Calculated properties

PET-OMat-S (machine-learned potential) gives CaCu5-type LaCo5 (-0.5% uniaxial strain along [1-100]) a volume of 14.5 Å3/atom. In the lab, unstrained LaCo5 (P6/mmm) shows a volume of 14.96 Å³/atom (diffraction).

SevenNet-0 (machine-learned potential) predicts that CuZr (space group No. 221) (-1.5% biaxial strain in the (111) plane) has a volume of 17.3 Å3/atom.

r²SCAN predicts that Ca3Hf3Cd2C2 (space group No. 115) (+3% biaxial strain in the (001) plane) has a volume of 22.0 Å3/atom.

PET-OMat-S (machine-learned potential) gives sodium yttrium fluoride (space group No. 166) (at 5 GPa) a volume of 13.2 Å3/atom.

r²SCAN predicts that aluminum antimonide has a volume of 29.5 Å3/atom. Experimentally, it has a volume of 28.86 Å³/atom (diffraction).

LAK predicts that Ni2SeO (space group No. 123) (at 7.5 GPa) (remark: doubtful) has a volume of 13.1 Å3/atom.

PBEsol predicts that Cs3InI3Br3 (space group No. 160) (at 1 GPa) has a volume of 44.1 Å3/atom.

MS2 gives GaAlP2 (space group P3m1) a volume of 20.6 Å3/atom.

r²SCAN+rVV10 gives CdGeO2 (space group No. 99) a volume of 13.7 Å3/atom.

PBEsol gives Ti2N2O (space group No. 36) a volume of 16.3 Å3/atom.

r²SCAN predicts that ThCo2H2 (space group P6/mmm) has a volume of 11.1 Å3/atom.

PBE predicts that LaMn2Si2 (space group No. 139) (+3% uniaxial strain along [110]) has a volume of 17.3 Å3/atom. As measured, unstrained LaMn2Si2 (I4/mmm) has a volume of 18.03 Å³/atom (diffraction).

r²SCAN predicts that Zr3Si3N8 (space group No. 174) has a volume of 13.6 Å3/atom.

rigid-ion Morse (force field) predicts that SnGeO4 (space group No. 13) (+2% biaxial strain in the (001) plane) has a volume of 10.8 Å3/atom.

PBE predicts that Ga4PAs2Sb (space group No. 38) (+1% uniaxial strain along [010]) has a volume of 24.7 Å3/atom.

SevenNet-0 (machine-learned potential) gives W3MoO12 (space group No. 99) (at 12 GPa) a volume of 13.7 Å3/atom.

PET-OMat-S (machine-learned potential) gives NiAuZn2Ge2 (space group No. 160) a volume of 17.2 Å3/atom.

PBE predicts that CsRbZrCl6 (space group No. 216) (+0.8% uniaxial strain along [110]) has a volume of 33.2 Å3/atom.

PBE predicts that Hf2ZrSnSe8 (space group No. 121) has a volume of 24.5 Å3/atom.

SevenNet-0 (machine-learned potential) gives La2YAlO6 (space group No. 12) a volume of 13.4 Å3/atom.

MACE-MPA-0 (machine-learned potential) predicts that HfSi2O6 (space group No. 21) has a volume of 17.1 Å3/atom.

PBE gives HfWN2 (space group No. 164) a volume of 11.0 Å3/atom.

MACE-MPA-0 (machine-learned potential) predicts that Pb2HfTiO6 (space group No. 160) has a volume of 13.7 Å3/atom.

PBE+U predicts that EuAl2Te4 (space group No. 125) has a volume of 33.6 Å3/atom.

SevenNet-l3i5 (machine-learned potential) gives B2 VRu (space group No. 221) (-2% biaxial strain in the (001) plane) a volume of 13.5 Å3/atom. Measurements on unstrained VRu (Pm-3m) find a volume of 13.50 Å³/atom (diffraction).

LDA gives In2PAs (space group No. 115) (+1.5% biaxial strain in the (001) plane) a volume of 26.6 Å3/atom.

PBE predicts that MgH2MoO5 (space group P-1) (+2% uniaxial strain along [001]) has a volume of 12.4 Å3/atom. In the lab, unstrained MgH2MoO5 (P-1) shows a volume of 11.79 Å³/atom (diffraction).

PET-OMAD-S (machine-learned potential) predicts that ScAlN2 (space group No. 33) (remark: doubtful: it relaxed to a cell whose proportions differ from the given one's by over 8%) has a volume of 11.7 Å3/atom.

Stillinger-Weber (force field) gives Cd4SSeTe2 (space group No. 156) (-0.75% biaxial strain in the (0001) plane) a volume of 29.6 Å3/atom.

PBE predicts that Ta2TiC3 (space group No. 164) (-3.6% uniaxial strain along [0001]) has a volume of 10.7 Å3/atom.

PET-OMat-S (machine-learned potential) gives ZnFeO2 (space group No. 123) a volume of 11.3 Å3/atom.

PBE+D3(BJ) predicts that indium monosulfide (space group No. 12) has a volume of 23.0 Å3/atom. As measured, InS (Pnnm) has a volume of 23.29 Å³/atom (diffraction).